Computed values

- 1T-platinum diselenide: optB88-vdW volume 21.7 Å³/atom [expt.: volume 20.18 Å³/atom (diffraction)]
- TaSbO5 (space group C2/m, #12), neutral vacant tantalum site (Va_Ta), relative to the pure elements, supercell of 28 atoms: DFT (r2SCAN) (remark: doubtful: it includes the strain energy of another functional's geometry) E_form 18.12 eV
- TaN, (11-20) film, about 7 Å thick, with Nb for the outermost Ta: RPBE E_vac − EF 3.87 eV
- BaPb3 (space group R-3m, #166), (0001)-oriented surface, film 5.7 angstroms in thickness: PBE+D3(BJ) theoretical band gap 0.00 eV [expt.: bulk BaPb3 (R-3m): band gap 0 eV (a metal, no gap)]
- Co2Ag2Si3Ge (space group Pm): PET-OMat-S (machine-learned potential) bulk elastic modulus 110 GPa
- PdNi3 (space group Pmmn, #59), (100)-oriented surface, film 4.1 angstroms in thickness: MEAM (force field) surface energy 1.48 J m-2
- MgCdSe2 (space group R-3m), (11-20) surface, 7.9 Å film: DFT-PBE (remark: doubtful: it includes the strain energy of another functional's geometry) surface energy 0.47 J m-2
- TiSi (titanium monosilicide) (space group Cmmm, #65), (010)-oriented surface, film 4.1 angstroms in thickness: LDA (VWN) density of states N(E) averaged over approximately EF ± 0.2 eV 0.567 states/eV per atom
- HgTaO3 (space group Pm-3m), neutral Ta vacancy, 40-atom cell, from the pure elements: vdW-DF2 (remark: doubtful: it includes the strain energy of another functional's geometry) E_form 7.56 eV
- Hf4S3Se5 (space group Cm): PBE+D3(BJ) average layer spacing d_avg 6.005 angstrom
- MgTa2O6 (space group P42/mnm): DFT-PBE theoretical maximum bandgap in the neighbourhood of the Fermi energy 2.857 eV, theoretical E_LUMO − E_HOMO 2.857 eV [expt.: band gap 4.28 eV (absorption edge in optical transmission)]
- Cs3P2Cl9 (space group P-3m1, #164), neutral vacant cesium site (Va_Cs) (site 2 of 2), 28-site supercell: r²SCAN+rVV10 theoretical maximum bandgap in the neighbourhood of the Fermi energy 1.996 eV, theoretical E_LUMO − E_HOMO 0.000 eV
- ordered Ga0.2Al0.8As (space group Imm2, #44), (100)-oriented surface, film 4.0 angstroms in thickness: DFT-PBE (remark: doubtful: it includes the strain energy of another functional's geometry) surface energy 0.55 J m-2
- TiNbInC (space group P-6m2): DFT-PBE volume 15.5 Å³/atom
- TaWGeSi3 (space group Amm2, #38), (010)-oriented surface, film 9.2 angstroms in thickness: DFT-PBEsol E_vac − EF 4.34 eV
- TaWMo2Si8 (space group Cmm2, #35), (010)-oriented surface, film 7.9 angstroms in thickness: revPBE (remark: doubtful: it includes the strain energy of another functional's geometry) surface energy 2.21 J m-2
- In2Ga3As4Sb (space group Cm): DFT-PBEsol formation enthalpy -0.22 eV/atom
- In2Ga2Sb3P (space group R3m): SevenNet-l3i5 (machine-learned potential) elastic constant C44 15.89 GPa, maximum zone-centre vibrational frequency of the computational cell 327.6 cm-1, νH 0.285, theoretical Vickers hardness (Hv, empirical model) 2.752 GPa, longitudinal acoustic velocity (polycrystalline average) 3.410 km/s, polycrystalline transverse sound velocity 1.871 km/s
- TaTi3Si4 (space group Pmmm, #47): PET-OMat-S (machine-learned potential) G_VRH 52.59 GPa, aggregate Young's modulus Y (VRH) 140.3 GPa, νH 0.334
- ordered Mg0.5Zn0.5O (space group P-4m2, #115), neutral vacant magnesium site (Va_Mg), 32-site supercell: DFT-PBE total spin moment ms of the cell 2 μB, largest on-site spin moment 0.337 μB
- MnBi2Te4, neutral Te vacancy (next to 3 Bi) in a sheet, 28-atom cell: DFT (r2SCAN) total spin moment ms of the cell 20 μB, largest on-site spin moment 4.229 μB
- PtTe2 (platinum ditelluride) (space group P-3m1, #164): optB88-vdW (remark: doubtful) density of states N(E) averaged over approximately EF ± 0.4 eV 0.387 states/eV per atom
- MnP-type chromium monophosphide, (001)-oriented surface, film 8.8 angstroms in thickness: DFT (LDA) (remark: doubtful: it includes the strain energy of another functional's geometry) surface energy 2.93 J m-2
- δ-molybdenum mononitride (space group P63mc, #186): DFT-PBEsol unit cell dimension a 5.681 angstrom, unit-cell parameter c 5.631 angstrom [expt.: a = 5.725, c = 5.608 Å (hexagonal, N superlattice)]
- anatase hafnium dioxide, neutral vacant oxygen site (Va_O), 30-site supercell: DFT (r2SCAN) avg. 1NN radial relaxation around the defect (+ outward, − inward) -0.013 angstrom, largest displacement of a host atom 0.040 angstrom
- W3S4Se2 (space group Cm, #8), isolated sheet, thickness of 2 layers: PBE+D3(BJ) (remark: doubtful) electron affinity χ 3.41 eV
- GaAl6P7 (space group Cm), neutral P vacancy (site 1 of 7), 42-atom cell, from the pure elements: DFT-PBEsol E_form 4.12 eV
- ilmenite-type magnesium metagermanate (space group R-3, #148), (11-20)-oriented surface, film 7.4 angstroms in thickness: DFT (LDA) ionisation energy 7.23 eV
- CdScInO4 (space group R3m), (11-20) surface, 8.7 Å film: HSE06+D3(BJ) electron affinity χ 3.54 eV
- rock-salt SiC (space group Fm-3m), (001) surface, 8.1 Å film: DFT (r2SCAN) E_vac − EF 4.72 eV [expt.: SiC (phase not stated): work function 3.5 eV (thermionic emission)]
- SnAl2 (space group P6222, #180), (0001)-oriented surface, film 13.0 angstroms in thickness: PBE+D3(BJ) E_vac − EF 3.95 eV
- ScCl3 (scandium(III) chloride) (space group R-3, #148): rVV10 (remark: doubtful: it includes the strain energy of another functional's geometry) formation enthalpy -2.35 eV/atom [expt.: formation enthalpy -930 kJ/mol (298 K, thermochemical tables)]